Computed values

Sr2ZnMoO6 (space group Fm-3m), at 7.5 GPa by PBE+U => calculated lowest direct bandgap 2.640 eV
Mn₃NiN (space group No. 115), +2.4% biaxial strain in the (001) plane, other dimensions held by DFT (PBEsol) => nearest-neighbor distance averaged over all atoms 2.033 Å, shortest center-to-vertex distance in the Mn coordination polyhedron 1.860 Å, d_max from Mn to its first coordination shell 1.923 Å
SiGe (space group P63/mmc) by PW91 => N(E) within ~0.2 eV of EF 0.373 states/eV per atom
CuGaO₂ (space group No. 36), +0.5% biaxial strain in the (001) plane by rev-vdW-DF2 => a 3.217 Å, lattice parameter b 5.888 Å, cell length c 9.930 Å, density 5.836 g/cm^3, nearest-neighbor distance averaged over all atoms 1.890 Å, shortest center-to-vertex distance in the Ga coordination polyhedron 1.839 Å [experimental value: unstrained CuGaO2 (R-3m): density 6.034 g/cm³ (X-ray)]
MoNbS₂Se₂ (space group No. 156) by DFT (LDA) => N(E) within ~0.2 eV of EF 0.463 states/eV per atom
ordered Mo₀.₅W₀.₅O₃ (space group No. 123) by DFT (LDA) (remark: doubtful: the gap is so narrow that the bands may be crossed or inverted) => calculated energy gap 0.03 eV
Ca₃SiO (space group No. 74), +2% biaxial strain in the (001) plane by PET-OMAD-S (machine-learned potential) => E_strain 6.945 meV atom⁻¹, half-trace of the in-plane stress tensor (compression negative) 2.658 GPa
rutile VO₂ (space group No. 136), +3% uniaxial strain along [100], other dimensions held by DFT (PBEsol) => nearest-neighbor distance averaged over all atoms 1.914 Å, shortest center-to-vertex distance in the V coordination polyhedron 1.914 Å, d_max from V to its first coordination shell 1.956 Å
ScInN2 (space group R-3m), at 2 GPa by HSEsol => calculated lowest direct bandgap 3.530 eV
Hf2Zr3Ti3N8 (space group P2/m) by SevenNet-l3i5 (machine-learned potential) => G_Hill 124.6 GPa, isotropic Young's modulus in the Voigt–Reuss–Hill (VRH) scheme 320.6 GPa
MgSnN₂ (space group No. 160), on the lattice of MgGeN2 by hybrid DFT (HSE06) => calculated lowest direct bandgap 1.460 eV [experimental value: unstrained MgSnN2 (alloy, Fm-3m): band gap 2.3 eV]
Cr₂FeCoO₆ (space group No. 146), +1% biaxial strain in the (11-20) plane by DFT (r2SCAN) => magnetization M 1.10 Bohr magnetons per atom
Cr₂Fe₂Ni (space group No. 42) by DFT (LDA) => D(EF) 0.967 states/eV per atom, degree of spin polarisation around EF 0.10 %, largest local magnetic moment (spin contribution) 2.277 Bohr magnetons
ordered YIn₁.₅Al₀.₅N₃ (space group No. 8) by WC (remark: doubtful) => directionally averaged hole effective mass (harmonic mean) 0.721 m₀
erniggliite (Tl₂As₂SnS₆), +1% uniaxial strain along [0001] by DFT (r2SCAN) => calculated lowest direct bandgap 1.425 eV [experimental value: unstrained Tl2As2SnS6 (P-3): optical gap 1.68 eV (at an unstated temperature, by diffuse reflectance)]
W3Mo5N8 (space group P-6m2), +0.75% uniaxial strain along [0001] by DFT (r2SCAN) => average Poisson strain -0.181 %